Calculated properties

Task: estimate the PBEsol result for a (100)-oriented monoclinic W2MoSi6 surface (space group C2/m, monoclinic) (3.9 Å thick layer).
Answer: work function 4.50 eV

Q: What does PBEsol give for a (010)-oriented monoclinic PtAu3 surface (space group C2/m, monoclinic) (8.5 Å thick layer)?
A: The work function is 5.26 eV.

Task: estimate the PBEsol result for a (100)-oriented orthorhombic ordered Ta0.5Nb0.5N surface (space group Imm2, orthorhombic) (5.8 Å thick layer).
Answer: work function 4.89 eV

Task: estimate the PET-OMat-S (machine-learned potential) result for monoclinic Ti2CoCu (space group P21/m, monoclinic).
Answer: lowest optical phonon at the zone centre (negative if imaginary) 102.2 cm⁻¹

Task: estimate the PBEsol result for the neutral Sn(Te) defect in a sheet of SnPtTeSSe2 (36 atoms/cell) (remark: doubtful).
Answer: electron affinity 4.37 eV

Task: estimate the PBEsol result for a neutral Cd vacancy in CdZnTe2 (space group P3m1) (36-atom cell).
Answer: mean outward shift of the defect site's first shell of neighbours -0.317 Å and largest shift of a host atom 0.356 Å

Task: estimate the LDA result for orthorhombic LiAgSnSbAs (space group Pmm2, orthorhombic) (remark: doubtful: it includes the strain energy of another functional's geometry).
Answer: energy of mixing from LiAgSnSb2 and LiAgSnAs2 in the P-4m2 structure 9.340 meV/atom

Task: estimate the PBEsol result for monoclinic NaLi2Rh3O6 (space group C2/m, monoclinic) (remark: doubtful).
Answer: hole mass (harmonic mean over directions) 3.496 m_e

Q: What does PBE give for a (11-20)-oriented rhombohedral InBP2 surface (space group R3m, rhombohedral) (7.4 Å thick layer)?
A: The computed smallest direct gap is 0.792 eV.

Q: What does PBE give for the neutral V(Ti) defect in orthorhombic GeTiO4 (space group Cmmm, orthorhombic) (24 atoms/cell) (remark: doubtful: the moment doesn't fit the electron count, so bands are partly filled on this k-mesh)?
A: The net spin moment of the cell is 3.486 μB and the largest spin moment on one atom is 0.420 μB.

Q: What does PBE give for Ga substituting for Si in B20 NiSi (space group P213) (1 in 16)?
A: The lattice constant a is 4.526 Å, the mean distance from the doped site to its 7 nearest neighbours is 2.496 Å and the change in volume per atom is 0.484 %.

Task: estimate the PBE result for tetragonal Nb3NiZn (space group I4mm, tetragonal).
Answer: bulk modulus 160 GPa

Task: estimate the PBE result for the neutral V(Mg) defect in cubic ordered LaMg0.75Zn0.25 (space group Im-3m, cubic) (32 atoms/cell).
Answer: density of states within about 0.4 eV of the Fermi level 1.090 states/eV per atom

Q: What does PBE+rVV10L give for the (010) surface of PbSO3 (space group P21/m) (10.8 Å film) (remark: doubtful: it includes the strain energy of another functional's geometry)?
A: The surface energy is 0.46 J/m².

Q: What does PBE give for a (11-20)-oriented CuPt-ordered In0.5Al0.5P surface (4.0 Å thick layer)?
A: The surface energy is 0.54 J/m².

Task: estimate the WC result for a (100)-oriented tetragonal ordered Ba0.5Sr0.5Si2 surface (space group I-4m2, tetragonal) (9.0 Å thick layer).
Answer: work function 2.53 eV

Task: estimate the r²SCAN result for monoclinic SnGe2N4 (space group P21/m, monoclinic) (remark: doubtful).
Answer: hole mass (harmonic mean over directions) 5.806 m_e

Task: estimate the PBEsol result for the neutral V(Fe) defect (site 1 of 2) in rhombohedral PbFe2TiO6 (space group R3, rhombohedral) (40-atom cell, chemical potentials of the pure elements).
Answer: formation energy 2.81 eV

Q: What does LDA give for a (110)-oriented orthorhombic ordered Cd0.5Zn0.5Sb2 surface (space group F222, orthorhombic) (9.2 Å thick layer) (remark: doubtful: it includes the strain energy of another functional's geometry)?
A: The surface energy is 0.55 J/m².

Task: estimate the r²SCAN result for a (010)-oriented orthorhombic PdNiSi2 surface (space group Pmc21, orthorhombic) (11.7 Å thick layer).
Answer: work function 4.28 eV

Task: estimate the HSE06 result for a (11-20)-oriented hexagonal delafossite ScCuO2 surface (6.5 Å thick layer).
Answer: ionization potential 5.09 eV

Task: estimate the optB88-vdW result for the neutral V(W) defect (next to 3 S and 3 Se) in rhombohedral ordered WS1.5Se0.5 (space group R3m, rhombohedral) (24 atoms/cell) (remark: doubtful: the moment doesn't fit the electron count, so bands are partly filled on this k-mesh).
Answer: net spin moment of the cell 1.243 μB and largest spin moment on one atom 0.202 μB

Q: What does PBEsol give for the (11-20) surface of Pb2STe (space group P3m1) (4.3 Å film)?
A: The ionization potential is 4.79 eV.

Task: estimate the PBE result for the neutral V(N) defect (site 3 of 4) in monoclinic Mg2GeSiN4 (space group Pc, monoclinic) (32-atom cell, chemical potentials of the pure elements).
Answer: formation energy 3.85 eV

Task: estimate the PBE result for a (010)-oriented monoclinic SiC surface (space group Cm, monoclinic) (8.4 Å thick layer).
Answer: work function 4.86 eV
When SiC (hexagonal (listed as wurtzite), P63mc) is measured, the work function is 4.4 eV.

Task: estimate the WC result for a (110)-oriented L10 NiZn surface (9.6 Å thick layer).
Answer: work function 4.42 eV

Task: estimate the PBEsol result for trigonal Sc3In4GaBAl3N12 (space group P3, trigonal).
Answer: bulk modulus 165 GPa

Q: What does PBE+rVV10L give for a (010)-oriented orthorhombic Hf2TiCN2 surface (space group Imm2, orthorhombic) (6.8 Å thick layer)?
A: The work function is 2.87 eV.

Q: What does r²SCAN give for P substituting for Ge in WGe (space group P213) (12.5% P)?
A: The density of states within about 0.4 eV of the Fermi level is 0.544 states/eV per atom.

Task: estimate the LDA result for a 2D form of 4H-SnS2 (thickness 1 layer).
Answer: computed band gap 1.40 eV
As measured, bulk SnS2 (4-layer polytype, P63mc) has a band gap of 2.22 eV (optical absorption).

Q: What does r²SCAN give for a (001)-oriented β-FeB surface (4.0 Å thick layer) (remark: doubtful: it includes the strain energy of another functional's geometry)?
A: The surface energy is 2.45 J/m².

Task: estimate the PBE result for a (10-10)-oriented rhombohedral ordered Al0.5Ga0.5N surface (space group R-3m, rhombohedral) (3.4 Å thick layer).
Answer: mean distance to the nearest neighbour 1.917 Å, distance between the film's outermost nuclei 2.257 Å and shortest distance between two atoms 1.859 Å